First-principles data

* ScHf6N8 in Fm-3m: DFT-r2SCAN shear modulus 186 GPa, modulus of elasticity in tension 449 GPa
* V₂La₃N₆ in #139: DFT-r2SCAN atomic volume 14 Å³ per atom [experiment: volume 14.01 Å³/atom (diffraction)]
* CdAg₂SiSe₃S(0 1 0) surface in #8: DFT-r2SCAN r2SCAN energy change on adsorption of CH₄ without dissociation -0.16 eV
* CaLi₂O₂ in #164: PBE0 theoretical E_g (direct) 7.38 eV, crystal density 2.74 g cm⁻³
* RaWS4 in I41/acd, neutral W vacancy: DFT-r2SCAN vacancy-induced change in total magnetic moment 0.00 Bohr magnetons
* HfSc₂HgS₆ in #74: DFT-r2SCAN total magnetic moment per atom 0.0 μ_B/atom
* GaCsSi₃P₄ in #11: vdW-DF-cx theoretical band gap 1.4 eV
* Ga₄Pt₃K(1 0 2) surface in #123: DFT-r2SCAN work function Φ 3.7 eV
* K2BaB3CN2 in C2: r2SCAN+rVV10 (remark: the magnetic order is undecided) total magnetic moment per atom 0.1 μ_B/atom
* ReMo₁₇S₃₆ in #187: HSE06+D3 ΔH_f -0.9 eV/atom
* L12 Ag3Au in Pm-3m, (111) surface: DFT-r2SCAN specific surface energy 0.9 J/m²
* Cu2BeGeSe4 in I-42m: DFT-r2SCAN shear modulus 35 GPa, modulus of elasticity in tension 90 GPa
* SnPt₂U₂ in #136: DFT-r2SCAN atomic volume 23 Å³ per atom
* In₈Sc₇AcF₄₈ in #148: r2SCAN0 theoretical band gap 9.4 eV
* NiZr₃ in #63: DFT-r2SCAN ΔH_f -0.2 eV/atom
* CaZr3N4 in Pm-3m: DFT-r2SCAN B_0 229 GPa
* Zn₁₁Na₂S₁₂ in #115: DFT-HSE06 theoretical E_g (direct) 3.20 eV
* CrMgBa₂O₆ in #225: r2SCAN+U theoretical band gap 0.7 eV
* Li2InBS4 in Pc: DFT-r2SCAN conduction-band effective mass 0.70 mₑ
* SnAl₂Mn₃ in #123: DFT-r2SCAN crystal density 6.01 g cm⁻³, cohesive energy per atom 3.49 eV/atom, DOS(E_F) 0.48 per eV per atom
* PtGe3O8 in P-421m: DFT-r2SCAN ΔH_f -1.5 eV/atom
* AlY₃O₆(21-34) surface in #148: DFT-r2SCAN specific surface energy 1.3 J/m²
* Mo₂W₂Ta in #129: DFT-r2SCAN ΔH_f -0.1 eV/atom
* Zr6RuO in P-1, (110) surface: DFT-r2SCAN specific surface energy 1.8 J/m²
* CuYLi₂P₂ in #156: DFT-HSE06 theoretical band gap 0.5 eV
* CuBi₃O₅ in #11: r2SCAN+U+rVV10 crystal density 8.39 g cm⁻³, energy above the lowest-energy combination of other phases 103 meV atom⁻¹
* SnCa₈Ba₇O₁₆ in #26: r2SCAN0 theoretical band gap 4.1 eV
* Cd₃PbSi₂O₉ in #14, Na dopant on a Cd site (Na_Cd): r2SCAN, against HSE06's band edges acceptor ionisation energy (E_A − E_V) 1.19 eV, distance of the deepest charge transition level from the closer band edge 0.98 eV
* CoLaGe in #129, no spin: DFT-r2SCAN atomic volume 21 Å³ per atom [experiment: CoLaGe (P4/nmm): volume 20.60 Å³/atom (diffraction)]
* rock-salt BaO in #225: DD-r2SCANH with spin-orbit coupling theoretical band gap 4.3 eV [experiment: band gap 3.95 eV]
* VNbO₅ in #62: r2SCAN+rVV10 ΔH_f -2.7 eV/atom
* CsNaLiAlO3 in Cc: DFT-r2SCAN total magnetic moment per atom 0.0 μ_B/atom